Computed values

1. Y6In2GaP3 (C2/m), -0.5% biaxial strain in the (010) plane: r²SCAN (remark: without LO-TO splitting) maximum zone-center phonon frequency (no LO-TO splitting) 314 1/cm
2. Al4NP2As (R3m): PET-OMat-S (machine-learned potential) (remark: without LO-TO splitting) maximum zone-center phonon frequency (no LO-TO splitting) 667 1/cm
3. MgS2 (Pnnm): HSE06 (remark: without LO-TO splitting) maximum zone-center phonon frequency (no LO-TO splitting) 527 1/cm
4. TiRhZn (P4mm): PET-OMat-S (machine-learned potential) (remark: without LO-TO splitting) maximum zone-center phonon frequency (no LO-TO splitting) 272 1/cm
5. Mg3Y2Mn (P4/mmm): MACE-MPA-0 (machine-learned potential) (remark: without LO-TO splitting) maximum zone-center phonon frequency (no LO-TO splitting) 209 1/cm
6. Y2Ag (P4/mmm): GGA-PBEsol (remark: without LO-TO splitting) maximum zone-center phonon frequency (no LO-TO splitting) 150 1/cm
7. Sb4S3SeTe2 (R3m): PET-MAD-S 1.6+D3(BJ) (machine-learned potential) (remark: without LO-TO splitting) maximum zone-center phonon frequency (no LO-TO splitting) 264 1/cm
8. PbZr3 (P63/mmc): PET-OMAD-S (machine-learned potential) (remark: without LO-TO splitting) maximum zone-center phonon frequency (no LO-TO splitting) 193 1/cm
9. GaZn2PN4 (I-4), +2% biaxial strain in the (001) plane: HSE06 (remark: without LO-TO splitting) maximum zone-center phonon frequency (no LO-TO splitting) 891 1/cm
10. ZrGe (Cmcm), on the lattice of ZrSi: GGA-PBEsol (remark: without LO-TO splitting) maximum zone-center phonon frequency (no LO-TO splitting) 284 1/cm
11. 3R-WS2 (R3m): r2SCAN+rVV10 (remark: without LO-TO splitting) maximum zone-center phonon frequency (no LO-TO splitting) 438 1/cm [expt.: WS2 (P63/mmc): highest zone-centre phonon = 438.3 cm⁻¹ (powder, 300 K, infrared reflectance)]
12. In3CuN2S2 (P-4m2): HSE12s (remark: without LO-TO splitting) maximum zone-center phonon frequency (no LO-TO splitting) 546 1/cm
13. Nb3VC2N2 (P4/mmm): HSE06 (remark: without LO-TO splitting) maximum zone-center phonon frequency (no LO-TO splitting) 659 1/cm
14. Al3Ga2BiAs6 (P3m1): PET-OMat-S (machine-learned potential) (remark: without LO-TO splitting) maximum zone-center phonon frequency (no LO-TO splitting) 347 1/cm
15. Al3CoPt2 (P4/mmm), -0.75% uniaxial strain along [110]: GGA-PBEsol (remark: without LO-TO splitting) maximum zone-center phonon frequency (no LO-TO splitting) 358 1/cm
16. AuKC2 (P42/mmc), -1.2% biaxial strain in the (001) plane: GGA-PBEsol (remark: without LO-TO splitting) maximum zone-center phonon frequency (no LO-TO splitting) 2056 1/cm [expt.: unstrained AuKC2 (P4/mmm): highest zone-centre phonon = 1997 cm⁻¹ (powder, Raman)]
17. GaIn2TeSe2 (P3m1): rVV10 (remark: without LO-TO splitting) maximum zone-center phonon frequency (no LO-TO splitting) 239 1/cm
18. TiRh5 (Cmmm): HSE06 (remark: without LO-TO splitting) maximum zone-center phonon frequency (no LO-TO splitting) 270 1/cm
19. AlScYN3 (P3m1): LAK (remark: without LO-TO splitting) maximum zone-center phonon frequency (no LO-TO splitting) 681 1/cm
20. Au2Cs3I (Immm), on the lattice of Cs3Au2Br: MACE-MPA-0+D3(BJ) (machine-learned potential) (remark: without LO-TO splitting) maximum zone-center phonon frequency (no LO-TO splitting) 109 1/cm
21. Sn2Zn (C2/m): PET-OMat-S (machine-learned potential) (remark: doubtful: it relaxed to a cell whose proportions differ from the given one's by over 8%; without LO-TO splitting) maximum zone-center phonon frequency (no LO-TO splitting) 134 1/cm
22. SnZnPb2S4 (Pmm2): PET-MAD-S 1.6 (machine-learned potential) (remark: without LO-TO splitting) maximum zone-center phonon frequency (no LO-TO splitting) 252 1/cm
23. Zr2RuVN4 (P3m1): GGA-PBEsol (remark: without LO-TO splitting) maximum zone-center phonon frequency (no LO-TO splitting) 647 1/cm
24. AgCu (Pm-3m): GGA-PBEsol (remark: without LO-TO splitting) maximum zone-center phonon frequency (no LO-TO splitting) 200 1/cm
25. Al2Ga2P2NSb (Pmm2): GGA-PBEsol (remark: without LO-TO splitting) maximum zone-center phonon frequency (no LO-TO splitting) 517 1/cm
26. InBr2 (C2/m): PBEsol+D4 (remark: without LO-TO splitting) maximum zone-center phonon frequency (no LO-TO splitting) 240 1/cm
27. Ga4InAs2Sb3 (Imm2), +2% biaxial strain in the (001) plane: r²SCAN (remark: without LO-TO splitting) maximum zone-center phonon frequency (no LO-TO splitting) 243 1/cm
28. In2CdSiN4 (I-42m), at 15 GPa: HSE06 (remark: without LO-TO splitting) maximum zone-center phonon frequency (no LO-TO splitting) 874 1/cm
29. MgGeAs2 (I-42d), at 4.5 GPa: Hartree-Fock (remark: without LO-TO splitting) maximum zone-center phonon frequency (no LO-TO splitting) 331 1/cm
30. FeCa2O2F2 (I4/mmm): PET-OMat-S (machine-learned potential) (remark: without LO-TO splitting) maximum zone-center phonon frequency (no LO-TO splitting) 586 1/cm
31. Ir2Ni (P-3m1): r²SCAN (remark: without LO-TO splitting) maximum zone-center phonon frequency (no LO-TO splitting) 263 1/cm
32. AlIrO4 (I41md): GGA-PBEsol (remark: without LO-TO splitting) maximum zone-center phonon frequency (no LO-TO splitting) 776 1/cm